Q: What does rigid-ion Morse (force field) give for ordered Mg0.25Zn0.75O (Pm)?
A: The volume per atom is 11.7 Å^3/atom.

Q: What does DFT-PBE give for Ir3 Ru2 Si10 (I4/mmm)?
A: The E_form is -0.33 eV/atom.

Q: What does mBJ give for Ag7 In1 O4 (R-3m)?
A: The electron band mass is 0.45 m_e.

Task: estimate the PBE+U result for Co1 Cu1 Li2 O3 (P42/mnm).
Answer: magnetization M 0.29 μB per atom

Q: What does DFT (LDA) give for a sheet of ordered W0.5Mo0.5S1.5Se0.5 (uniaxially strained in-plane by +0.8%, normal to a shortest lattice vector) (remark: doubtful)?
A: The valence band maximum below the vacuum level is 6.10 eV.

Task: estimate the DFT (LDA) result for Ga1 Ge1 La1 (I-4m2).
Answer: near-Fermi-level density of states (DOS, window half-width ≈ 0.2 eV) 0.338 states/eV per atom

Q: What does DFT (LDA) give for hexagonal diamond Si (P63/mmc) (+0.8% uniaxial strain along [0001])?
A: The directionally averaged hole effective mass (harmonic mean) is 0.265 m_e, the ΔE vs. the undeformed cell is 0.793 meV atom⁻¹ and the uniaxial stress (tension positive) is 1.614 GPa.
In the lab, unstrained Si (phase not stated) shows a hole mass of 0.16 m_e (smallest effective mass).

Q: What does HSE06@PBE give for silicon(IV) oxide (C2221)?
A: The theoretical direct band gap is 7.516 eV.
Measurements on SiO2 (P42/mnm) find an optical gap of 8.75 eV (single crystal, 290 K, optical absorption threshold).

Task: estimate the DFT-PBEsol result for Ge1 Hf1 N2 (P4/mmm).
Answer: minimum optical phonon frequency ω_min at the Γ point (imaginary modes negative) -133.0 cm-1

Task: estimate the DFT-PBE result for ZrO2 (P42/nmc) (-1.5% biaxial strain in the (100) plane) (remark: without LO-TO splitting).
Answer: highest-frequency Γ mode without LO–TO splitting 636 cm-1
As measured, unstrained ZrO2 (tetragonal, P42/nmc) has a highest zone-centre phonon of 648 cm⁻¹ (powder, Raman spectroscopy).

Task: estimate the r2SCAN+rVV10 result for rocksalt columbium carbide (Fm-3m).
Answer: near-Fermi-level density of states (DOS, window half-width ≈ 0.2 eV) 0.360 states/eV per atom and mean Fermi speed 8.311 10⁵ m/s

Task: estimate the PW91+U result for TiSiO4 (Cmmm).
Answer: compression modulus 239 GPa